According to SevenNet-l3i5 (machine-learned potential), Al1 Au5 Ni1 Ru1 (Pmm2, No. 25) has an average volume per atom of 16.3 Å³/atom. According to DFT (PBEsol), SrPtGe3 (I4mm) has an average volume per atom of 20.3 Å³/atom. At the DFT (PBEsol) level, Ba3 Mg1 Sr5 (Imm2, No. 44) (-0.75% isotropic strain within the (010) plane) shows an average volume per atom of 49.2 Å³/atom. At the DFT (PBEsol) level, Hg1 Mg2 S2 Te1 (P3m1, No. 156) (-0.5% uniaxial deformation along [0001]) shows an average volume per atom of 26.5 Å³/atom. According to DFT (PBEsol), La1 P2 Sc1 (R-3m, No. 166) has an average volume per atom of 22.2 Å³/atom. According to hybrid DFT (HSE06), Ni7Sn (P-6m2) (remark: doubtful: the cells may be in different spin or electronic states, so their differences needn't come from the stated change) has an average volume per atom of 12.4 Å³/atom. At the DFT (PBEsol) level, C5 Si3 Ta1 Ti1 (Cm, No. 8) (+2% uniaxial deformation along [001]) shows an average volume per atom of 11.7 Å³/atom. According to DFT (PBEsol), Cd3 Nb1 (Pm-3m, No. 221) has an average volume per atom of 19.0 Å³/atom. Experimentally, it has a volume of 18.72 Å³/atom (diffraction). At the SevenNet-0 (machine-learned potential) level, Co1 Ni3 Pt4 Si4 (Pm, No. 6) shows an average volume per atom of 12.9 Å³/atom. According to HSE06+D3(BJ), C10H12Br2CuN4O2 (P-1, No. 2) (pressure: 1 GPa) has an average volume per atom of 10.0 Å³/atom. Measurements on C10H12Br2CuN4O2 (P-1) at ambient pressure find a volume of 10.84 Å³/atom (123 K, diffraction). At the MACE-MPA-0 (machine-learned potential) level, Mn4 V1 W1 (P-3m1, No. 164) shows an average volume per atom of 12.2 Å³/atom. At the BEEF-vdW level, Ge1 Mn1 Rh1 Ti1 (F-43m, No. 216) shows an average volume per atom of 13.5 Å³/atom.